Calculated properties

With mBEEF, we obtain for AuMoV2 (space group P4/mmm) (in the unit cell of Ti2MoAu) a calculated bandgap energy of 0.00 eV.
With DFT-PBEsol, we obtain for ZnAgAsS4 (space group I-4) (remark: without LO-TO splitting) a top zone-centre optical mode of 382 cm-1.
Calculations on RbCN (space group Pmmn) with DFT-PBEsol yield a conduction-band effective mass of 1.16 mₑ.
Calculations on NbMoN (space group Pmn21) with DFT-HSE06 yield an atomic volume of 12.5 Å³/atom.
Calculations on AlGa2ScN4 (space group P2/m) with DFT-r2SCAN yield a bulk elastic modulus of 239 GPa.
Calculations on TiNbO4 (space group I-4m2) (+2% uniaxial strain along [001]) with DFT-r2SCAN yield a D(E) averaged from about 0.2 eV below to about 0.2 eV above E_F of 0.421 states/eV per atom, a spin polarisation of the electronic states near the Fermi level of 77.49 %, a largest local spin magnetic moment μ_spin of 0.444 μ_B, a strain energy of 1.818 meV/atom and an axial stress under uniaxial loading (tensile positive) of 2.192 GPa.
With DFT-r2SCAN, we obtain for Sn2LaGe2 (space group P-3m1) (in the unit cell of LaGa2Ge2) a ⟨d_NN⟩ of 2.711 Å and an average distance from the Sn site to its 4 nearest neighbors of 2.662 Å.
With DFT-r2SCAN, we obtain for Ta5W3 (space group P4/mmm) a length of lattice vector a of 3.243 Å, a c-axis length of 13.02 Å, a mass density of 17.67 g/cm³ and a ⟨d_NN⟩ of 2.780 Å.
With DFT-PBEsol, we obtain for cubic perovskite FeBaO3 ((111)-plane biaxial strain: -1.2%) a magnetic moment per atom of 0.69 μB per atom. Measurements on unstrained FeBaO3 (cubic perovskite, Pm-3m) find a saturation moment per atom of 0.7 μB (powder, in a saturating field, magnetisation).
With PET-OMAD-S (machine-learned potential), we obtain for Al2GaB2P5 (space group Imm2) a Voigt–Reuss–Hill shear modulus of 60.03 GPa, a Young's modulus E in the Hill approximation of 151.8 GPa, an isotropic Poisson ratio (VRH) of 0.264, a Vickers hardness predicted by an empirical model of 9.065 GPa, a polycrystalline longitudinal sound velocity of 7.859 km/s and a transverse wave speed c_T in a polycrystalline solid of 4.449 km/s.
Calculations on SnPb7Te8 (space group P4/mmm) with rVV10 yield a conduction-band effective mass of 0.12 mₑ.
Calculations on Al3PAsSb (space group P3m1) with DFT-r2SCAN yield an enthalpy of formation of -0.48 eV/atom.
Calculations on MgSc2Ba (space group Fm-3m) with PET-OMat-S (machine-learned potential) yield a Voigt–Reuss–Hill shear modulus of 10.28 GPa, a Young's modulus E in the Hill approximation of 27.56 GPa, an elastic tensor component C11 of 32.77 GPa, an elastic tensor component C12 of 26.96 GPa, an elastic tensor component C44 of 22.21 GPa and an isotropic Poisson ratio (VRH) of 0.341.
Calculations on GeSnS2Se2 (space group Cm) with GAM (remark: doubtful: it includes the strain energy of another functional's geometry) yield an enthalpy of formation of -0.06 eV/atom.
Calculations on Al3GaAs2Sb2 (space group P3m1) (sheared by +3.38% between the [0001] and [11-20] axes) with PBEsol+D3(BJ) (remark: doubtful: the gap is so narrow that the bands may be crossed or inverted) yield a calculated bandgap energy of 0.03 eV.
Calculations on SnTlCsCl5Br (space group Imm2) with DFT-PBEsol yield a calculated bandgap energy of 2.07 eV.